## ScInN2, (010) film, about 8 Å thick ({110} on the underlying cubic axes)
PBE results
calculated band gap: 0.0 eV

## Ga4PN3 (P-43m)
PET-MAD-S 1.6 (machine-learned potential) results
formation energy: -0.4 eV per atom

## HfSTe (P3m1), two-dimensional structure, 4-layer stack
PBE+D3(BJ) results
average nearest-neighbor distance: 2.652 Å
z_max − z_min of the atomic positions: 21.97 Å
mean interlayer spacing ⟨d⟩: 6.243 Å

## KAlTi2O6 (Amm2), (110) face, 6.4 Å thick film
HSE06 results
conduction band minimum below the vacuum level: 3.1 eV

## MgZnSSe (P3m1), Cl substituting for Se, 1 in 9
PBEsol results
energy of substitution: 1.2 eV

## Sn2GeSiO8 (P-1)
MACE-MPA-0+D3(BJ) (machine-learned potential) results
mean atomic volume: 10 A^3/atom

## bismuth(III) selenide, antimony substituting for selenium (3-fold site) in a sheet, 8.33% Sb-doped
WC results
remark: doubtful
WF: 5.5 eV

## LiCa2Tl (Fm-3m)
PBEsol results
electronic density of states near the Fermi level (within about 0.4 eV): 0.538 states/eV per atom

## PtIrSi2 (Pmn21)
PBEsol results
unit-cell parameter a: 3.536 Å
unit-cell edge length b: 5.421 Å
c: 6.019 Å
mass density: 12.76 g/cm^3
average nearest-neighbor distance: 2.400 Å
smallest interatomic separation: 2.399 Å

## CoNiAl2 (P4/mmm), (110) face, 10.2 Å thick film
PBE results
net spin moment: 0.1 μ_B/atom

## double perovskite BYNO, (110) face, 9.0 Å thick film
PBE results
calculated smallest direct gap: 2.314 eV
experiment: bulk Ba2YNbO6 (Fm-3m): band gap = 3.8 eV (powder, diffuse reflectance)

## rutile tungsten dioxide (P42/mnm), (001) face, 6.7 Å thick film
r²SCAN results
remark: doubtful: it includes the strain energy of another functional's geometry
surface energy γ: 1.8 J/m^2